Cd5HgS3Se3 (Cm), +3% biaxial strain in the (001) plane by Stillinger-Weber (force field) → volume per atom 27.3 Å3/atom
zinc-blende InP (F-43m) by PBEsol → volume per atom 25.4 Å3/atom; vs observed: volume 25.41 Å³/atom (diffraction)